With r2SCAN, we obtain for Hf8NiPd [P4/mmm] (-1% uniaxial strain along [110]) a volume of 20.0 Å³ per atom.
In experiments on Li3N (P6/mmm), the volume is 11.36 Å³/atom (diffraction). With PBEsol, we obtain for Li3N [Pm-3m] a volume of 14.3 Å³ per atom.
Calculations on Hf2NbFe4Ge4 [Immm] (spins ferromagnetic) with r2SCAN yield a volume of 15.0 Å³ per atom.
Calculations on orthorhombic BaAg₂SiO₃Se [Cmm2, #35] with PET-MAD-S 1.6 (machine-learned potential) yield a volume of 17.8 Å³ per atom.
With r2SCAN+D3(BJ), we obtain for triclinic C₆H₁₆B₂Cl₄N₂ [P1̄, #2] (+4.5% biaxial strain in the (001) plane) a volume of 10.4 Å³ per atom.
With SevenNet-0 (machine-learned potential), we obtain for monoclinic SnPbGe₂ [Cc, #9] a volume of 32.0 Å³ per atom.
With PBEsol, we obtain for tetragonal Nb₈Os [I4/mmm, #139] a volume of 16.9 Å³ per atom.
Calculations on tetragonal HfWAg [P4/nmm, #129] with PBEsol yield a volume of 17.5 Å³ per atom.